Simulation summary

CrV2MoO6 (R3)
functional: DFT (r2SCAN)
remark: doubtful
magnetic moment: 0.1 μB/atom

VNi5 (Cmmm), -3% uniaxial strain along [001]
functional: DFT (r2SCAN)
density of states within about 0.2 eV of the Fermi level: 1.055 states/eV per atom
energy relative to the unstrained cell: 5.055 meV/atom
uniaxial stress, positive in tension: -4.952 GPa

Ir3Sn4 (R-3m)
functional: MACE-MPA-0 (machine-learned potential)
bulk modulus: 149 GPa

BaMgS2 (Pmmn)
functional: DFT (LDA)
hole mass (harmonic mean over directions): 0.578 m_e

In4Ga2Se5S (#156), uniaxial strain ε = +1.2% along [1-100]
functional: HSE06+D3
volume: 28 Å³/atom

MoPb2S4Se2 (#164)
functional: MS1
remark: doubtful: it includes the strain energy of another functional's geometry
formation energy: 0.0 eV/atom

Hf2CTe (#194)
functional: DFT (r2SCAN)
density of states within about 0.2 eV of the Fermi level: 0.196 states/eV per atom
shear modulus (Hill average): 105.2 GPa
Young's modulus (Hill average): 256.7 GPa
elastic constant C11: 278.9 GPa
elastic constant C12: 80.85 GPa
elastic constant C13: 90.31 GPa

ordered In0.5Ga0.5P0.25Sb0.75 (#115)
functional: hybrid DFT (HSE06)
calculated band gap: 0.4 eV

CoPtRu2Si5 (P3m1)
functional: r²SCAN+rVV10
volume: 15 Å³/atom

Bi2O2Se (I4/mmm), +1.5% uniaxial strain along [100]
functional: r²SCAN0
calculated smallest direct gap: 2.952 eV
energy relative to the unstrained cell: 1.751 meV/atom
uniaxial stress, positive in tension: 2.071 GPa

Ba4PtP (#10)
functional: DFT (LDA)
density of states within about 0.2 eV of the Fermi level: 0.542 states/eV per atom

Co6Pd2Sn3Sb (#25)
functional: DFT (r2SCAN)
remark: doubtful: it includes the strain energy of another functional's geometry
formation energy: 0.1 eV/atom

Nb3Pd4Si4 (#71)
functional: DFT (r2SCAN)
volume: 15 Å³/atom

AlB2-type HfB2 (P6/mmm), +2% uniaxial strain along [0001]
functional: DFT (r2SCAN)
volume: 10 Å³/atom
experiment: unstrained HfB2 (P6/mmm): volume 9.90 Å³/atom (diffraction)

ZrAu3 (#59), +3% biaxial strain in (010), no Poisson relaxation
functional: DFT (r2SCAN)
density of states within about 0.2 eV of the Fermi level: 0.529 states/eV per atom
energy relative to the unstrained cell: 33.43 meV/atom
mean in-plane stress, positive in tension: 9.030 GPa

Au2Ag3 (#10)
functional: EAM (force field)
shear modulus (Hill average): 33.51 GPa
Young's modulus (Hill average): 92.15 GPa
energy relative to the R-3m structure: 5.14 meV/atom
Poisson's ratio (Hill average): 0.375
longitudinal speed of sound in a polycrystal: 3.440 km/s
transverse speed of sound in a polycrystal: 1.537 km/s

YSc2Pd3 (#123), -1.6% isotropic strain within the (001) plane
functional: LAK
density of states within about 0.2 eV of the Fermi level: 0.593 states/eV per atom

NaLiCoS2 (#8)
functional: hybrid DFT (HSE06)
volume: 18 Å³/atom

PbMgS2 (#122)
functional: DFT (LDA)
remark: doubtful: it includes the strain energy of another functional's geometry
formation energy: -0.9 eV/atom

BiSc3O6 (#148)
functional: DFT (LDA)
hole mass (harmonic mean over directions): 2.280 m_e
median energy of the optical transitions: 6.482 eV

CrOs3 (#59)
functional: MACE-MPA-0 (machine-learned potential)
remark: without LO-TO splitting
highest zone-center phonon: 226 cm-1

Fe2IrRh3Pt3 (#8), +1.5% isotropic strain within the (010) plane
functional: hybrid DFT (HSE06)
remark: not the ground state
magnetic moment: 1.3 μB/atom

ordered ZnS0.25Se0.75 (#38), uniaxial strain ε = -1.5% along [010]
functional: AM05
calculated smallest direct gap: 1.548 eV

nickel carbodiimide (NiCN2) (#194)
functional: DFT-PBEsol
volume: 9 Å³/atom
experiment: volume 9.98 Å³/atom (293 K, diffraction)

CrPt2In (#123)
functional: DFT (r2SCAN)
volume: 16 Å³/atom

platinum ditelluride (PtTe2) (#205)
functional: PET-MAD-S 1.6 (machine-learned potential)
bulk modulus: 87 GPa

AgInAl5 (#123)
functional: PET-MAD-S 1.6 (machine-learned potential)
bulk modulus: 70 GPa

Ni5CuSb2 (#160), ordered R3m structure with 25% unlike-atom pairs
functional: DFT (r2SCAN)
formation energy: 0.0 eV/atom

K2NiF4-type calcium orthogermanate (#139), +1.5% isotropic strain within the (001) plane
functional: hybrid DFT (HSE06)
lattice constant a: 3.790 Å
lattice constant c: 11.60 Å
density: 4.320 g/cm³
mean distance to the nearest neighbour: 1.986 Å
shortest distance from Ge to its first shell of neighbours: 1.867 Å
longest distance from Ge to its first shell of neighbours: 1.895 Å
experiment: unstrained Ca2GeO4 (K2NiF4 type, I4/mmm): a = 3.7, c = 11.88 Å (298 K, X-ray powder diffraction), density 4.42 g/cm³ (298 K, X-ray density, X-ray powder diffraction)

Ti3Si4Ge2 (#5)
functional: DFT-PBEsol
formation energy: -0.6 eV/atom

scheelite-type barium tungstate
functional: hybrid DFT (HSE06)
calculated band gap: 6.3 eV

CdCu2I4 (#121)
functional: GFN1-xTB (tight binding)
lowest optical phonon at the zone centre (negative if imaginary): 54.34 cm⁻¹